Calculated properties

At the AM05 level, orthorhombic Ba₂Ta₂O₇ (Cmcm) (at 20 GPa) shows a calculated minimum direct band gap of 2.332 eV.
At the rSCAN level, tetragonal CsRbMg₂Sb₂ (P4mm) shows a calculated minimum direct band gap of 1.382 eV.
According to AK13, Ge-III (applied [110]–[001] shear of +3.38%) has a calculated minimum direct band gap of 0.895 eV.
At the HISS level, cubic Cu₃AsS₄ (P4̄3m) (remark: doubtful) shows a calculated minimum direct band gap of 1.469 eV. Experimentally, Cu3AsS4 (Pmn21) has a smallest direct gap of 1.44 eV (optical and photocurrent spectra).
At the HSEsol+SOC level, trigonal LiInRuH₆ (P312) shows a calculated minimum direct band gap of 2.929 eV.
At the HISS level, Zn3CdBi2P2N8 (P1) shows a calculated minimum direct band gap of 3.143 eV.
According to LAK, orthorhombic AlBN₂ (Pmc2₁) has a calculated minimum direct band gap of 5.628 eV.
According to DFT-HSE06, hexagonal LiO (P63/mmc) (+2% biaxial strain in the (11-20) plane, other dimensions held) has a calculated minimum direct band gap of 4.322 eV. In the lab, unstrained LiO (P63/mmc) shows an optical gap of 3.0 eV (powder, 295 K, UV/Vis diffuse reflectance).
According to r2SCANh, Al3B2As5 (R3m) (+1.2% biaxial strain in the (10-10) plane) has a calculated minimum direct band gap of 1.221 eV, an energy relative to the unstrained structure of 3.557 meV/atom and an average of the two in-plane principal stresses (tension taken as positive) of 2.451 GPa.
At the DFT-r2SCAN level, tetragonal Rb₂TeO₄ (I4̄2m) shows a calculated minimum direct band gap of 3.740 eV.
According to DFT-HSE06, trigonal AlSnTe₃ (P3̄1m) ((0001)-plane biaxial strain: +2%, cell clamped out of plane) has a calculated minimum direct band gap of 1.206 eV.
At the HISS level, rhombohedral Cd₇S₄Te₃ (R3m) shows a calculated minimum direct band gap of 0.927 eV.
At the DFT-HSE06 level, hexagonal BN (P6̄m2) (uniaxially strained by +0.5% along [0001]) shows a calculated minimum direct band gap of 5.839 eV. Experiment gives BN (hexagonal layered, P63/mmc) a smallest direct gap of 6.36 eV (film, 300 K, photocurrent excitation spectroscopy).
At the B1WC level, cubic AlN (Fm3̄m) ((110)-plane biaxial strain: -3%, cell clamped out of plane) shows a calculated minimum direct band gap of 7.884 eV. Experiment gives AlN (F-43m) a smallest direct gap of 5.93 eV (film, spectroscopic ellipsometry).
According to CAM-B3LYP, wurtzite BP (+1.6% [112̄0] uniaxial strain, lateral dimensions fixed) has a calculated minimum direct band gap of 6.459 eV, an energy relative to the unstrained structure of 3.759 meV/atom and a uniaxial stress σ (positive in tension) of 6.785 GPa. When BP (F-43m) is measured, the smallest direct gap is 4.25 eV (film, photo- and electroreflectance).
According to M11-L, orthorhombic Mg₂TaN₃ (Cmc2₁) has a calculated minimum direct band gap of 3.594 eV.
According to DFT-PBEsol, GaN (P42/mnm) has a calculated minimum direct band gap of 1.903 eV. Experimentally, GaN (P63mc) has a band gap of 3.44 eV (direct).
According to v2-sregTM, cubic ScPdP (F4̄3m) (constrained to the ScPdAs lattice) has a calculated minimum direct band gap of 0.852 eV.
According to DFT-HSE06, cubic Li₄Cl₃Br (Pm3̄m) has a calculated minimum direct band gap of 7.297 eV.
According to DFT-HSE06, cubic Rb₂CsIrO₆ (Fm3̄m) has a calculated minimum direct band gap of 1.482 eV and an optical transition energy (median) of 2.996 eV.
At the rMGGAC level, monoclinic CuAl₂Se₃I (Cm) (remark: doubtful: the run may have ended in a false, metastable or unconverged electronic or spin state) shows a calculated minimum direct band gap of 1.659 eV.
According to MGGAC, trigonal In₄Ga₂P₃As₃ (P3m1) (at 1 GPa) has a calculated minimum direct band gap of 1.205 eV.
At the DFT-HSE06 level, scheelite ZrGeO₄ (+3% (001) biaxial strain) shows a calculated minimum direct band gap of 5.414 eV.
At the DFT (LDA) level, rhombohedral Sr₃Lu₄O₉ (R32) shows a calculated minimum direct band gap of 2.985 eV.